- Ti$_4$Ni$_3$Cu [P2]: r²SCAN spontaneous magnetization 0.072 T, spin polarization of the density of states at the Fermi level 8 %
- BiCu3O2(SeO3)2I [Pmmn]: r²SCAN+rVV10 spontaneous magnetization 0.16 T
- RuCu$_2$Zn$_8$ [C2/m]: r²SCAN spontaneous magnetization 0.039 T, spin polarization of the density of states at the Fermi level 8 %
- CrTe$_2$ [Cmce]: r²SCAN+rVV10 spontaneous magnetization 0.37 T, spin polarization of the density of states at the Fermi level 30 % [experiment: CrTe2 (P-3m1): saturation moment per atom = 0.7 μB (magnetisation)]
- PbEu$_3$I$_8$ [P3m1]: r²SCAN+rVV10 spontaneous magnetization 0.47 T
- CrSnO$_2$ [P6$_3$/mmc]: r²SCAN+U spontaneous magnetization 0.65 T, spin polarization of the density of states at the Fermi level 2 %
- CaCu5-type LaNi$_5$: r²SCAN spontaneous magnetization 0.25 T, spin polarization of the density of states at the Fermi level -56 %
- MoFe4Ni15 [P4/mmm]: r²SCAN spontaneous magnetization 1.16 T, spin polarization of the density of states at the Fermi level -41 %